With DFT (PBE), we obtain for WMoC [I-4m2] a volume of 12 Å³/atom.
With DFT (PBEsol), we obtain for antifluorite dilithium telluride [Fm$\bar{3}$m] (at 4.5 gigapascals) a volume of 20 Å³/atom. Measurements on Li2Te (Fm-3m) at ambient pressure find a volume of 22.93 Å³/atom (diffraction).
Calculations on tetragonal germanium oxide (GeO$_{2}$) [I4$_{1}$/amd] with PET-OMat-S+D3(BJ) (machine-learned potential) yield a volume of 11 Å³/atom. In experiments on GeO2 (P42/mnm), the volume is 9.26 Å³/atom (diffraction).
Calculations on zinc(II) selenide (ZnSe) (biaxially strained by +2% in the (001) plane) with AM05 yield a volume of 24 Å³/atom. In the lab, unstrained ZnSe (F-43m) shows a volume of 22.55 Å³/atom (diffraction).
With DFT (r2SCAN), we obtain for aluminium antimonide (AlSb) (biaxially strained by +3% in the (001) plane) a volume of 30 Å³/atom. Experimentally, unstrained AlSb (F-43m) has a volume of 28.86 Å³/atom (diffraction).
Calculations on trigonal Bi2 Ca1 Mg2 [P$\bar{3}$m1] (at 1 gigapascals) with DFT (LDA) yield a volume of 28 Å³/atom. In the lab, Bi2 Ca1 Mg2 (P-3m1) at ambient pressure shows a volume of 29.76 Å³/atom (diffraction).
Calculations on tetragonal Ru2 Ta1 Ti1 [P4/mmm] with DFT (PBEsol) yield a volume of 15 Å³/atom.
Calculations on trigonal Al2 Ni1 [P$\bar{3}$m1] with DFT (PBE) yield a volume of 14 Å³/atom.
With DFT (PBE), we obtain for zinc-blende aluminium phosphide (uniaxial [001] strain of +1%) a volume of 21 Å³/atom.
Calculations on tetragonal Sb2 Sc1 Y1 [P4/mmm] with DFT (PBEsol) yield a volume of 27 Å³/atom.
Calculations on trigonal Ga2 N1 P1 [P3m1] with DFT (PBE) yield a volume of 16 Å³/atom.
With DFT (PBEsol), we obtain for aluminium arsenide (AlAs) (at 6 gigapascals) a volume of 21 Å³/atom. When AlAs (F-43m) at ambient pressure is measured, the volume is 22.67 Å³/atom (diffraction).